Calculated properties

Formula	Symmetry	System	experiment	Theory	Result
TaS2	-	two-dimensional crystal	-	MS2	density of electronic states g(E) within roughly 0.2 eV on either side of the Fermi level 0.481 states/eV per atom
Ag2MnSnS4	I-42m, No. 121	+2% (001) biaxial strain, out-of-plane dimension fixed	-	GGA-PBEsol	avg. NN distance rNN 2.445 angstrom; shortest Ag–X distance (X in the first shell) 2.526 angstrom; longest Ag–neighbour distance in the first coordination sphere 2.526 angstrom
Na4B2O5	C2/c, No. 15	(100)-plane biaxial strain: +2%	unstrained Na4B2O5 (C2/c): volume 11.42 Å³/atom (diffraction)	PET-MAD-S 1.6 (machine-learned potential)	cell volume per atom 11.4 A^3/atom
TiPtTe4	P2/m	-	-	GGA-PBEsol	density of electronic states g(E) within roughly 0.2 eV on either side of the Fermi level 0.600 states/eV per atom; highest spin moment of any atom 0.001 μ_B